DFT results

ordered Ba0.5Sr0.5Ga2 (space group F-43m, cubic)
functional: AM05
V/N: 23.1 Å³ per atom

Cl4CsGeRb (space group I4mm, tetragonal)
functional: DFT (r2SCAN)
V/N: 33.0 Å³ per atom

KInSe (space group Cmcm)
functional: hybrid DFT (HSE06)
V/N: 31.8 Å³ per atom

CuInMgS3 (space group Cm, monoclinic)
functional: DFT (r2SCAN)
V/N: 21.7 Å³ per atom

CSi7 (space group I-42m, tetragonal), at 2.5 GPa
functional: vdW-DF2
V/N: 17.7 Å³ per atom

ordered In0.25Ga0.75As (space group I-42m, tetragonal), at 3 GPa
functional: DFT-PBEsol
V/N: 23.0 Å³ per atom

ordered Mo1.5W0.5IrCu (space group C222, orthorhombic)
functional: DFT (r2SCAN)
V/N: 14.2 Å³ per atom

ordered Ga0.6Al0.4P0.2As0.8 (space group R3m, rhombohedral), -2.4% uniaxial strain along [11-20]
functional: DFT (r2SCAN)
V/N: 22.0 Å³ per atom

AlInAsBi (space group Pmm2)
functional: r2SCAN+SOC
V/N: 30.1 Å³ per atom

ordered In0.75Ga0.25N (space group Pm, monoclinic)
functional: GFN1-xTB (tight binding)
V/N: 16.1 Å³ per atom

BaNa4P2 (space group R-3m, rhombohedral)
functional: hybrid DFT (HSE06)
V/N: 25.3 Å³ per atom

GaHfIrMg (space group F-43m, cubic)
functional: DFT (r2SCAN)
V/N: 16.7 Å³ per atom

AlNTi2 (space group R-3m, rhombohedral)
functional: DFT (r2SCAN)
V/N: 13.2 Å³ per atom

ordered In0.5Al0.5Se0.5S0.5 (space group P3m1, trigonal)
functional: PET-MAD-S 1.6+D3(BJ) (machine-learned potential)
V/N: 24.9 Å³ per atom

Fe4Mo (space group I4/m, tetragonal)
functional: EAM (force field)
V/N: 12.4 Å³ per atom

ordered PbS0.5Se0.5 (space group I41/amd, tetragonal), at 3 GPa
functional: DFT (LDA)
V/N: 25.5 Å³ per atom

CdTe6Zn5 (space group R3m, rhombohedral)
functional: optB86b-vdW
V/N: 29.8 Å³ per atom

AgMgSr2 (space group Amm2, orthorhombic)
functional: vdW-DF
V/N: 36.3 Å³ per atom

Bi2Se2Te (space group Cm)
functional: vdW-DF3-opt1
V/N: 30.1 Å³ per atom
lab value: Bi2Se2Te (R-3m): volume = 29.43 Å³/atom (diffraction)

CaMgO2 (space group R-3m, rhombohedral), -0.8% biaxial strain in the (0001) plane
functional: DFT (r2SCAN)
V/N: 11.3 Å³ per atom

ε-OTi
functional: DFT (r2SCAN)
V/N: 10.3 Å³ per atom
lab value: OTi (Fm-3m): volume = 9.11 Å³/atom (diffraction)

Co3Fe6GeSi2 (space group C2/m, monoclinic)
functional: DFT (r2SCAN)
V/N: 11.6 Å³ per atom

Hf3Si4V (space group Pmmm, orthorhombic)
functional: DFT (r2SCAN)
V/N: 16.3 Å³ per atom

ordered CdSe0.75Te0.25 (space group Pmmm, orthorhombic)
functional: PET-MAD-S 1.6 (machine-learned potential)
V/N: 24.3 Å³ per atom